Simulation summary

Q: What does DFT-r2SCAN give for Ba4BiSe2 in I41/amd?
A: The lattice constant a is 10.68 Å and the lattice constant c is 10.47 Å.

Task: estimate the DFT-r2SCAN result for NiSn2 in Fm-3m.
Answer: lattice constant a 6.231 Å, density 8.130 g/cm³, mean distance to the nearest neighbour 2.698 Å and mean distance from Sn to its 4 nearest neighbours 2.698 Å

Q: What does DFT-r2SCAN give for Co_Ni (site 1 of 2) in Ni3Al2 in Fdd2 (substituted fraction x = 1/18)?
A: The lattice constant a is 8.425 Å, the lattice constant b is 11.91 Å, the lattice constant c is 4.598 Å, the mean distance from the doped site to its 12 nearest neighbours is 2.548 Å and the change in volume per atom is -0.071 %.

Q: What does DFT-r2SCAN give for Si_Ti in delta-titanium nitride (substituted fraction x = 1/27)?
A: The lattice constant a is 4.224 Å, the mean distance from the doped site to its 6 nearest neighbours is 1.948 Å and the change in volume per atom is -0.635 %.

Task: estimate the DFT-HSE06 result for LiPVO4F in P-1.
Answer: lattice constant a 5.166 Å, lattice constant b 5.303 Å and lattice constant c 7.309 Å
As measured, it has a = 5.169, b = 5.309 Å (on the paper's own axes).

Task: estimate the DFT-r2SCAN result for Y substituting for Hf in HfZrAsP in P-3m1 (1 in 8).
Answer: lattice constant a 3.751 Å, lattice constant c 12.72 Å, mean distance from the doped site to its 6 nearest neighbours 2.750 Å and change in volume per atom 1.466 %

Task: estimate the DFT-r2SCAN result for Ag_Pt (site 2 of 3) in Ti4CoPt3Si4 in Pm (substituted fraction x = 1/6).
Answer: lattice constant a 6.302 Å, lattice constant b 3.755 Å, lattice constant c 7.280 Å, mean distance from the doped site to its 4 nearest neighbours 2.434 Å and change in volume per atom 0.671 %

Task: estimate the DFT-r2SCAN result for Bi_Sn in a sheet of HfSn2S6 (substituted fraction x = 1/8).
Answer: lattice constant a 6.404 Å, height between the outermost atoms 2.962 Å, mean distance from the doped site to its 6 nearest neighbours 2.706 Å and change in area per atom 1.117 %

Q: What does DFT-r2SCAN give for Lu substituting for Mg (4-fold site) in Mg2Mo3O8 in P63mc (1 in 4) (remark: doubtful: this method may have relaxed the cell to another structure than the given one)?
A: The lattice constant a is 5.889 Å, the lattice constant c is 9.989 Å, the mean distance from the doped site to its 4 nearest neighbours is 2.089 Å and the change in volume per atom is 1.269 %.

Q: What does DFT-PBEsol give for Si substituting for Ga in Sr5Ga2Bi in Fmmm (1 in 8)?
A: The lattice constant a is 11.91 Å, the lattice constant b is 11.90 Å, the lattice constant c is 15.49 Å, the mean distance from the doped site to its nearest neighbour is 2.657 Å and the change in volume per atom is -0.697 %.

Q: What does DFT-PBEsol give for Se_P in MnFe4B2P in Fmmm (substituted fraction x = 1/4)?
A: The lattice constant a is 7.678 Å, the lattice constant b is 7.679 Å, the lattice constant c is 10.19 Å, the mean distance from the doped site to its 10 nearest neighbours is 2.408 Å and the change in volume per atom is 1.577 %.

Q: What does DFT-r2SCAN give for a sheet of RuTlOCl4?
A: The lattice constant a is 3.665 Å, the lattice constant b is 7.088 Å and the height between the outermost atoms is 3.273 Å.